| Compound | Space group | System | Theory | Remark | Volume [Å³/atom] | experiment |
|---|---|---|---|---|---|---|
| Cu₂CdGeSeSTe₂ | Cm | - | optPBE-vdW | - | 26 | - |
| HgZn3Se2Te2 | Pm | - | Stillinger-Weber (force field) | - | 27 | - |
| WGe₅C₆ | C222 | - | HSE06 | - | 12 | - |
| YOsH₆ | R3̄m | - | PBEsol | - | 8 | - |
| LaCoSi₂ | Cmcm | - | PBEsol | - | 17 | - |
| wurtzite InSb | P63mc | -3% biaxial strain in the (0001) plane | PBEsol | - | 33 | unstrained InSb (F-43m): volume 33.98 Å³/atom (diffraction) |
| Hg₃ZnSe₄ | I4̄2m | - | PET-MAD-S 1.6 (machine-learned potential) | - | 28 | - |
| IrSbSe | Pmn2₁ | - | BEEF-vdW | - | 22 | - |
| Y₂ZnAl₆ | C2/m | - | PBEsol | doubtful: it relaxed to a cell whose proportions differ from the given one's by over 8% | 19 | - |
| RbIBr₂ | R3̄m | - | WC | - | 36 | - |
| BaZnGa3 | I-4m2 | - | optB86b-vdW | - | 22 | - |
| KHfTe₂ | R3m | - | MACE-MPA-0 (machine-learned potential) | - | 32 | - |
| CaPbF₆ | R3̄ | - | r2SCAN | doubtful | 17 | - |
| MgAg₂Al₂ | C2/m | at 1.5 GPa | r2SCAN | - | 17 | - |
| HfNiCuIn | F4̄3m | - | PBEsol | - | 15 | - |
| GePTe₃ | R3̄ | - | vdW-DF3-opt2 | - | 29 | - |
| TiNbAu | P4/nmm | at 8 GPa | SCAN+rVV10 | - | 16 | - |
| InAl₃P₃Bi | P3m1 | at 4.5 GPa | r2SCAN | - | 23 | - |
| LaGeN₂F | Cmcm | -0.8% uniaxial strain along [100] | PBEsol+D3 | - | 15 | - |
| MgZrCuAg | F4̄3m | - | HSE06 | - | 18 | - |
| Ga3PSb2 | I-4m2 | - | PBEsol | - | 26 | - |
| ScPdCuGe2 | I-4m2 | - | PBEsol | - | 16 | - |
| TaWO₄ | P4̄2₁m | - | r2SCAN | - | 11 | - |
| ZrSeTe | P3m1 | - | LDA | - | 26 | - |